Calculated properties

Q: What does DFT-HSE06 give for SbSeO [I4/mmm] (lattice parameters set to SbSO values)?
A: The calculated band gap E$_{g}$ is 0.00 eV.

Q: What does PBEsol+SOC give for AlFe$_{2}$Si [Fm$\bar{3}$m]?
A: The calculated band gap E$_{g}$ is 0.00 eV.

Q: What does rVV10 give for Si6H18F2N2Pd [C2/m]?
A: The atomic volume is 11.6 Å^3/atom.

Task: estimate the DFT-PBEsol result for LiLa$_{2}$AuO$_{2}$S$_{2}$ [P$\bar{4}$m2].
Answer: electron band mass 0.33 m0

Task: estimate the DFT-r2SCAN result for ordered Cd$_{0.2}$Hg$_{0.8}$Se [I$\bar{4}$].
Answer: bulk modulus 50 GPa

Q: What does N12 give for chalcopyrite zinc silicon phosphide ((110) plane strained biaxially by -2.4%, remaining dimensions unchanged)?
A: The calculated direct band gap is 1.227 eV.
Experiment gives unstrained ZnSiP2 (I-42d) a smallest direct gap of 3.03 eV (80 K, thermoreflection).

Task: estimate the BLYP result for Co$_{5}$Ga$_{3}$ [Cmmm].
Answer: average DOS within approximately ±0.2 eV of the Fermi level 1.079 states/eV per atom, spin polarisation in the vicinity of the Fermi level -41.35 % and largest local magnetic moment (spin contribution) 1.649 μ_B

Q: What does rVV10 give for VNi$_{2}$Te$_{6}$ [C2/m] (under 1.5 GPa pressure)?
A: The atomic volume is 25.1 Å^3/atom.

Task: estimate the OFR2 result for Na$_{4}$GaBr$_{5}$ [C2/m] (remark: doubtful: it includes the strain energy of another functional's geometry).
Answer: formation energy per atom -1.53 eV atom⁻¹

Task: estimate the DFT-HSE06 result for MgHfTe2 [P63/mmc] (remark: doubtful: it includes the strain energy of another functional's geometry).
Answer: formation energy per atom -0.80 eV atom⁻¹

Q: What does PBEsol+DMFT give for MnIrCoSn [F$\bar{4}$3m] (ε = +2% along [110], all other strain components zero)?
A: The largest long-lived d-shell local moment in the paramagnetic state is 3.735 μ_B and the highest instantaneous on-site magnetic moment of the d electrons is 3.863 μ_B.

Q: What does HSE06+D3 give for chlorothiazide form I (C$_{7}$H$_{6}$ClN$_{3}$O$_{4}$S$_{2}$) (biaxial ε$_{∥}$ = +1.5%, (001) plane) (remark: doubtful)?
A: The m$_{h}$* (harmonic average over directions) is 5.204 m0.

Task: estimate the DFT-PBEsol result for KTlCl$_{4}$ [I4$_{1}$/a] (biaxial ε$_{∥}$ = +3%, (100) plane).
Answer: strain energy per atom 2.221 meV atom⁻¹ and half-trace of the in-plane stress tensor (compression negative) 0.434 GPa

Q: What does MACE-MPA-0 (machine-learned potential) give for SrMoS$_{3}$ [Pm$\bar{3}$m] (under 1.5 GPa pressure)?
A: The atomic volume is 21.5 Å^3/atom.

Q: What does PBEsol+D3(BJ) give for C20H20AsF6O4S12 [P-1] (at 4 GPa)?
A: The average DOS within approximately ±0.4 eV of the Fermi level is 0.065 states/eV per atom.

Q: What does DFT-HSE06 give for alpha-zinc pyrovanadate?
A: The calculated band gap E$_{g}$ is 4.04 eV.

Task: estimate the DFT-r2SCAN result for SrLa$_{2}$TaO$_{6}$ [R$\bar{3}$] (lattice parameters set to SrLa$_{2}$RuO$_{6}$ values).
Answer: average DOS within approximately ±0.2 eV of the Fermi level 0.471 states/eV per atom

Task: estimate the DFT-r2SCAN result for ordered MgS$_{0.25}$Se$_{0.5}$Te$_{0.25}$ [C2].
Answer: energy relative to the P$\bar{4}$m2 ordering -0.998 meV atom⁻¹

Task: estimate the GFN1-xTB (tight binding) result for Ga4NP2As [Cm] (+3% uniaxial strain along [001], other dimensions held).
Answer: strain energy per atom 6.835 meV atom⁻¹ and uniaxial stress (tension positive) 3.505 GPa

Q: What does rVV10 give for CO2 [P42/mnm] (at 1 GPa) (remark: without LO-TO splitting)?
A: The highest Γ-point phonon frequency is 2276 1/cm.
In experiments on CO2 (alpha-CO2 (cubic), Pa-3), the highest zone-centre phonon is 2344 cm⁻¹ (film, 65 K, infrared transmission spectroscopy).

Task: estimate the DFT-PBEsol result for Co$_{9}$AgCu$_{2}$ [P$\bar{1}$].
Answer: average DOS within approximately ±0.4 eV of the Fermi level 1.190 states/eV per atom, spin polarisation in the vicinity of the Fermi level -72.34 % and largest local magnetic moment (spin contribution) 1.708 μ_B

Task: estimate the DFT-PBEsol result for Ti$_{3}$Ag$_{3}$Au [Cmmm].
Answer: magnetic moment per atom 0.07 μB/atom

Q: What does DFT-HSE06 give for Hf2CoAl4 [Cm]?
A: The atomic volume is 16.6 Å^3/atom.

Q: What does DD-RSH-CAM give for PbMg$_{5}$Se$_{4}$Te$_{2}$ [P3m1]?
A: The calculated direct band gap is 2.623 eV.